- PbAl$_{2}$SnO$_{6}$ [P4/mmm]: PET-OMat-S (machine-learned potential) V/N 10.8 Å³ per atom
- BeHgS$_{2}$ [P4/mmm]: GGA-PBE V/N 17.9 Å³ per atom
- zinc-blende BP [F-43m], -4.5% uniaxial strain along [111]: GGA-PBEsol V/N 11.1 Å³ per atom [measured: unstrained BP (F-43m): volume 11.68 Å³/atom (diffraction)]
- In$_{2}$Al$_{3}$N$_{2}$As$_{3}$ [R3m], 2 GPa: MACE-MPA-0 (machine-learned potential) V/N 19.5 Å³ per atom
- fluorite-type CoSi$_{2}$ [Fm$\bar{3}$m]: PET-OMAD-S (machine-learned potential) V/N 12.5 Å³ per atom [measured: volume 12.87 Å³/atom (diffraction)]
- HfSn$_{3}$O$_{8}$ [Pm], +1.6% uniaxial strain parallel to [100]: GGA-PBE V/N 19.0 Å³ per atom
- TaReTe$_{4}$ [P$\bar{6}$m2]: optB88-vdW V/N 28.0 Å³ per atom
- Ta$_{5}$NbC$_{2}$N$_{4}$ [Cm], +3% uniaxial strain parallel to [001]: r²SCAN V/N 11.8 Å³ per atom
- Pb$_{2}$CdSSe$_{2}$ [Immm]: MACE-MPA-0 (machine-learned potential) V/N 27.2 Å³ per atom
- cubic perovskite SrTiO$_{3}$, +2% uniaxial strain parallel to [001]: GGA-PBE V/N 12.4 Å³ per atom [measured: unstrained SrTiO3 (Pm-3m): volume 11.91 Å³/atom (diffraction)]
- Gd$_{2}$SSe$_{2}$ [P$\bar{6}$m2]: GGA-PBE V/N 31.1 Å³ per atom
- Sc2AgSiN4 [P-6m2]: GGA-PBEsol V/N 12.2 Å³ per atom
- rock-salt ZrN [Fm$\bar{3}$m], +2% uniaxial strain parallel to [111]: GGA-PBE V/N 12.4 Å³ per atom [measured: unstrained ZrN (Fm-3m): volume 11.99 Å³/atom (diffraction)]
- GeSi7 [Cm]: SevenNet-l3i5 (machine-learned potential) V/N 20.8 Å³ per atom
- Mo<sub>2</sub>AlAgO<sub>8</sub> [P2, no. 3]: GGA-PBE V/N 11.5 Å³ per atom
- PbSrZrSnO6 [P4/mmm], at 2.5 GPa: SevenNet-0 (machine-learned potential) V/N 14.2 Å³ per atom
- SnBi5 [P-62m]: MACE-MPA-0 (machine-learned potential) V/N 31.2 Å³ per atom
- InGaNAs [R3m], -1% uniaxial strain parallel to [0001]: SevenNet-l3i5 (machine-learned potential) V/N 19.5 Å³ per atom
- V$_{2}$HfSi [Fm$\bar{3}$m], +1% uniaxial strain parallel to [001]: MACE-MPA-0 (machine-learned potential) V/N 14.9 Å³ per atom
- NiAs-type CrSb [P63/mmc], +1.2% biaxial strain in the (10-10) plane: GGA-PBEsol V/N 19.6 Å³ per atom [measured: unstrained CrSb (P63/mmc): volume 19.88 Å³/atom (diffraction)]
- HfZrO$_{4}$ [C2/m]: r²SCAN V/N 14.2 Å³ per atom
- HgZnS$_{2}$ [P3m1], biaxially strained by -1.2% in the (0001) plane: LDA V/N 21.4 Å³ per atom
- HfWO$_{4}$ [Cmmm], biaxially strained by -1.5% in the (001) plane: PET-OMAD-S (machine-learned potential) V/N 11.7 Å³ per atom
- KSn$_{4}$P$_{3}$O$_{12}$ [R3c], biaxially strained by +1.2% in the (0001) plane: SevenNet-l3i5 (machine-learned potential) (remark: doubtful: this method may have relaxed the cell to another structure than the given one) V/N 18.8 Å³ per atom [measured: unstrained KSn4P3O12 (R3c): volume 16.74 Å³/atom (293 K, diffraction)]